Simulation summary

compound & symmetry & functional & remark & result & expt. \\
\hline
ZnSc2GeN4 & I-4, No. 82 & r2SCAN0+SOC & - & volume per atom 12.7 Å^3/atom & - \\
KNa4CuO2Se & P4/mmm, No. 123 & r2SCAN+rVV10 & - & ΔE_f -1.25 eV atom⁻¹ & - \\
BaMg2P2 & P-3m1 & r2SCAN & - & lattice parameter a 4.362 Å; unit-cell edge length c 7.601 Å; volumetric mass density 3.287 g cm⁻³; mean distance to the closest neighbouring atom 2.752 Å & a = 4.367 Å (powder, Guinier X-ray diffraction) \\
Au4CuSn & Cmmm, No. 65 & SCAN+rVV10 & doubtful: it includes the strain energy of another functional's geometry & ΔE_f -0.02 eV atom⁻¹ & - \\